Calculations on BaEu<sub>2</sub>Ir<sub>4</sub>Ge<sub>16</sub> (space group I4/mmm) with PBE+U yield a volume per atom of 21 Å^3/atom.
With r²SCAN, we obtain for Hf<sub>3</sub>ZrO<sub>8</sub> (space group P-42m) (-2.25% (001) biaxial strain) a volume per atom of 11 Å^3/atom.
With PET-MAD-S 1.6 (machine-learned potential), we obtain for ZrZnP (space group P-62m) ([0001] axis strained uniaxially by +2.4%) a volume per atom of 16 Å^3/atom.
With MACE-MPA-0 (machine-learned potential), we obtain for Ni<sub>4</sub>MnCu<sub>3</sub> (space group I4/mmm) (+0.5% (001) biaxial strain) a volume per atom of 12 Å^3/atom.
Measurements on unstrained Te (P3121) find a volume of 33.99 Å³/atom (diffraction). With SevenNet-l3i5+D3(BJ) (machine-learned potential), we obtain for trigonal Te ([1-100] axis strained uniaxially by +1%) a volume per atom of 32 Å^3/atom.
When Cs2SnCl6 (Fm-3m) is measured, the volume is 30.77 Å³/atom (diffraction). With MACE-MPA-0 (machine-learned potential), we obtain for Cs2SnCl6 (space group I4/mmm) a volume per atom of 35 Å^3/atom.
Calculations on Pd<sub>3</sub>Ag<sub>3</sub>Sn<sub>2</sub> (space group Pmm2) (-2.4% (100) biaxial strain) with PBEsol yield a volume per atom of 16 Å^3/atom.
Calculations on BaSrTi<sub>2</sub>O<sub>6</sub> (space group Amm2) ([100] axis strained uniaxially by -1%) with rigid-ion Morse (force field) (remark: doubtful) yield a volume per atom of 12 Å^3/atom.
Calculations on SnSi<sub>2</sub>Ge<sub>3</sub> (space group P3m1) ([1-100] axis strained uniaxially by +1.6%) with GFN1-xTB (tight binding) yield a volume per atom of 25 Å^3/atom.
Experiment gives ZrSi (Cmcm) a volume of 17.49 Å³/atom (diffraction). With PET-OMat-S (machine-learned potential), we obtain for ZrSi (space group Cmcm) a volume per atom of 21 Å^3/atom.
When In (I4/mmm) is measured, the volume is 26.14 Å³/atom (diffraction). With PBEsol, we obtain for fcc In a volume per atom of 26 Å^3/atom.
Calculations on Hf<sub>2</sub>CN (space group P4/mmm) with r²SCAN yield a volume per atom of 12 Å^3/atom.
Calculations on SnGeSi<sub>2</sub>O<sub>8</sub> (space group P1) with PET-OMAD-S (machine-learned potential) yield a volume per atom of 15 Å^3/atom.
With PBE+D3(BJ), we obtain for NbPI (space group P-6m2) a volume per atom of 21 Å^3/atom.
With PBEsol, we obtain for InGaSeTe (space group Fmmm) a volume per atom of 27 Å^3/atom.
With PBE+D3(BJ), we obtain for NbWSe<sub>2</sub>Te<sub>2</sub> (space group P3m1) (-2% (0001) biaxial strain) a volume per atom of 22 Å^3/atom.
With GFN1-xTB (tight binding), we obtain for Mo3ReS8 (space group P-6m2) (remark: doubtful: it relaxed to a cell whose proportions differ from the given one's by over 8%) a volume per atom of 18 Å^3/atom.
Calculations on Au<sub>2</sub>Ta<sub>2</sub>P<sub>3</sub>Cl<sub>3</sub> (space group Amm2) with MACE-MPA-0 (machine-learned potential) yield a volume per atom of 20 Å^3/atom.
Calculations on In<sub>3</sub>GaSb<sub>4</sub> (space group Amm2) (P = 6 GPa) with PET-OMat-S+D3(BJ) (machine-learned potential) yield a volume per atom of 30 Å^3/atom.
With PET-OMat-S (machine-learned potential), we obtain for Sr<sub>2</sub>PdAu<sub>3</sub>Ge<sub>4</sub> (space group Ibam) (Ibam ordering, 25% unlike pairs) a volume per atom of 22 Å^3/atom.
Calculations on Ga<sub>2</sub>PAs (space group Cm) with MACE-MPA-0 (machine-learned potential) yield a volume per atom of 22 Å^3/atom.
Calculations on Pd<sub>6</sub>AlBBi (space group P-6) ([0001] axis strained uniaxially by -2.4%) with r²SCAN yield a volume per atom of 15 Å^3/atom.
Calculations on Ba₂FeO₆Sn (space group Fm3̄m) with PBEsol yield a volume per atom of 13 Å^3/atom.
Calculations on Li<sub>5</sub>BiO (space group F-43m) with PBEsol yield a volume per atom of 17 Å^3/atom.